DFT results

Formula; Symmetry; System; Method; Remark; Result; lab value
Zn2CdMgS4; Pm, No. 6; -; PET-OMAD-S+D3(BJ) (machine-learned potential); -; volume 20.7 Å³/atom; -
Mo; Fm-3m; -; PBEsol; -; "density of states within about 0.2 eV of the Fermi level 1.250 states/eV per atom; mean Fermi velocity 5.513 10⁵ m/s"; -
InAlGa2O6; Cm; +2.4% uniaxial strain along [100]; r2SCAN0; -; computed smallest direct gap 5.055 eV; -
CaCu5-type LaNi5; P6/mmm; -0.8% biaxial strain in the (0001) plane; PBEsol; -; strain normal to the (0001) plane 0.559 %; -
hcp Sn; P63/mmc; at 1.5 GPa; PBE; -; volume 26.8 Å³/atom; Sn (I41/amd) at ambient pressure: volume = 27.05 Å³/atom (diffraction)
AlRu2Gd2; Cmce, No. 64; -; PBE+U; -; net magnetic moment 2.83 μB/atom; -
Cd2PbSeTe2; Imm2, No. 44; -; SevenNet-0 (machine-learned potential); -; bulk modulus 33 GPa; -
BaPbSn2O6; P4/mmm; -; r2SCAN; -; mean electron effective mass 0.25 m_e; -
AgCaPO4; Cmcm, No. 63; -; PBEsol; -; volume 12.7 Å³/atom; -
NiCo2Fe; P4/mmm, No. 123; -; r2SCAN; -; "density of states within about 0.2 eV of the Fermi level 0.703 states/eV per atom; spin polarisation near the Fermi level -60.41 %; largest spin moment on one atom 2.918 μB"; -
CoMnAs; Pmm2, No. 25; -; PBEsol; -; volume 12.4 Å³/atom; -
LaTiO2S; P4/mmm; at 6 GPa; PBE; -; change in volume -4.170 %; -
BiBaHg; P-6m2, No. 187; -; PET-MAD-S 1.6 (machine-learned potential); without LO-TO splitting; highest zone-center phonon frequency 93 cm-1; -
GeSe; -; isolated sheet, biaxially strained in plane by +2%; PBE; -; lowest optical phonon at the zone centre (negative if imaginary) 71.08 cm⁻¹; -
Ir3Ru7; P-6m2, No. 187; -; SevenNet-0 (machine-learned potential); -; volume 14.2 Å³/atom; -
Co6MoTi; P-6m2, No. 187; -; PBE; -; formation energy -0.17 eV/atom; -